Formula, Symmetry, measured, Functional, Volume [Å³ per atom]
Mg3P2O8, R-3m, "Mg3P2O8 (P21/c): volume = 12.24 Å³/atom (296 K, diffraction)", PBEsol, 9.7
Ca6AuMg, C2/m, -, PBE, 34.8